First-principles data

When scheelite-type lead molybdenum oxide (pH: 5 9, window: concentration) is calculated with a Pourbaix diagram (PBE, with tabulated energies of ions and oxides), the largest thermodynamic driving force for aqueous decomposition ΔG_pbx from 0.6 to 1 V at pH 5 to 9 is 0.00 eV/atom, the peak dissolved plus gaseous atom fraction on an O- and H-free basis for 5 ≤ pH ≤ 9 and 0.6 ≤ E ≤ 1 V is 0.0 %, the volume of O-bearing solid decomposition products relative to the original material where it is least stable (pH 5 to 9, 0.6 to 1 V) is 0.0 and the log10 of maximum solubility in mol/kg over pH 5 to 9 and 0.6 to 1 V is -7.8.